Simulation summary

a hexagonal PdTiGe(11-20) slab [P-6m2, hexagonal] (4.3 Å film) was studied in DFT (PBEsol), where its density of states within about 0.2 eV of the Fermi energy equals 1.037 states/eV per atom.

Within hybrid DFT (HSE06), triclinic Zn₂HgMgTe₂Se₂ [P1, triclinic] is found to have a formation enthalpy of -0.74 eV/atom.

Within DFT (PBEsol), a neutral vacant oxygen site (Va_O) (site 1 of 3) in orthorhombic MgO (magnesia) [Ibam, orthorhombic] (48-atom cell, Mg-rich) is found to have a defect formation energy of 0.95 eV.

tetragonal GaAgMg₂Se₄ [I-42m, tetragonal] was studied in DFT (r2SCAN) (remark: doubtful), where its directionally averaged hole effective mass (harmonic mean) equals 0.591 m_e.

Within HISS, a (010)-oriented surface of monoclinic AgGaTe₂ (silver gallium telluride) [P2₁/c, monoclinic] (12.2 Å film) is found to have a computed minimum vertical band gap of 2.208 eV. Experimentally, bulk AgGaTe2 (I-42d) has a band gap of 1.32 eV.

Within DFT (PBEsol), tetragonal AgLiSO₄ [I-4, tetragonal] is found to have a static dielectric constant κ of 5.8.

Carbon-site germanium (Ge_C) (site 3 of 5) in rhombohedral TiW₂Si₂C₅ [R3m, rhombohedral] (1 in 20) was studied in DFT (LDA), where its density of states within about 0.4 eV of the Fermi energy equals 0.399 states/eV per atom.

Within SevenNet-0 (machine-learned potential), a tetragonal MgLiBN₂(100) slab [I-4m2, tetragonal] (7.6 Å film) is found to have a γ_surf of 0.61 J/m^2.

The (100) surface of TaCo4Al3 [I4/mmm] (10.2 Å film) was studied in HSE12, where its density of states within about 0.2 eV of the Fermi energy equals 0.236 states/eV per atom, its spin polarisation of the electronic states near the Fermi level equals 1.96 % and its highest spin magnetic moment among all atomic sites equals 1.708 Bohr magnetons.

Within rVV10, a two-dimensional (2D) nanosheet of monoclinic Ga₂InTeSe₂ [Cm, monoclinic] (1 layer) is found to have a formation enthalpy of -0.36 eV/atom.

Neutral platinum on the tellurium site (Pt_Te) (site 2 of 2) in trigonal Pt₂Se₃Te [P3m1, trigonal] (36-atom cell, from the pure elements) was studied in DFT (LDA) (remark: doubtful: it includes the strain energy of another functional's geometry), where its defect formation energy equals 1.37 eV.

Within DFT (PBEsol), the (11-20) surface of SrMgAgZn [R3m] (9.3 Å film) is found to have a γ_surf of 0.78 J/m^2.

Within GFN1-xTB (tight binding), a neutral S vacancy (site 4 of 8) in TaWMo2S8 [Pm] (24-atom cell) is found to have a density of states within about 0.4 eV of the Fermi energy of 0.416 states/eV per atom.

Within rVV10, zirconium-site aluminum (Al_Zr) in monoclinic ZrS₃ (zirconium trisulfide) [P2₁/m, monoclinic] (1 in 8) is found to have a total spin magnetic moment of the cell of 1 Bohr magnetons and a highest spin magnetic moment among all atomic sites of 0.140 Bohr magnetons.

Within DFT (LDA), a tetragonal Ir₂YP₂(100) slab [P4/nmm, tetragonal] (8.2 Å film) is found to have an E_vac − EF of 4.48 eV.

Within hybrid DFT (HSE06), a rhombohedral RhCaSb₂(11-20) slab [R3m, rhombohedral] (8.5 Å film) (remark: doubtful: it includes the strain energy of another functional's geometry) is found to have a γ_surf of 0.71 J/m^2.

Within DFT (LDA), a tetragonal MoTaO₄(110) slab [I4₁md, tetragonal] (9.7 Å film) (remark: doubtful: it includes the strain energy of another functional's geometry) is found to have a γ_surf of 1.62 J/m^2.

Within hybrid DFT (HSE06), a thin (110)-oriented layer of CoMo₄Ta₅ (about 9 Å thick, with Ru for the outermost Co) is found to have a computed bandgap energy of 0.00 eV.

Within r2SCAN+SOC, a rhombohedral Ga₂InAu₄(10-11) slab [R-3m, rhombohedral] (7.3 Å film) is found to have an E_vac − EF of 4.64 eV.

Within DFT (r2SCAN), neutral rhodium on the platinum site (Rh_Pt) in hexagonal PtRh₃ [P6₃/mmc, hexagonal] (24-atom cell) is found to have a density of states within about 0.4 eV of the Fermi energy of 1.760 states/eV per atom.

Palladium-site cadmium (Cd_Pd) (12-fold site) in monoclinic Pd₃SrP [C2/m, monoclinic] (1 in 18) was studied in r2SCAN-L, where its density of states within about 0.4 eV of the Fermi energy equals 0.393 states/eV per atom.

Within hybrid DFT (HSE06), NbMo2Pt [Ama2] is found to have a computed bandgap energy of 0.00 eV.

Within hybrid DFT (HSE06), a rhombohedral Al₅P₂AsSb₂(11-20) slab [R3m, rhombohedral] (6.1 Å film) is found to have a computed minimum vertical band gap of 0.631 eV.

Within WC, zinc-site nickel (Ni_Zn) in chalcopyrite zinc silicon phosphide [I-42d, tetragonal] (1 in 8) (remark: doubtful: the moment doesn't fit the electron count, so bands are partly filled on this k-mesh) is found to have a total spin magnetic moment of the cell of 1.333 Bohr magnetons and a highest spin magnetic moment among all atomic sites of 0.578 Bohr magnetons.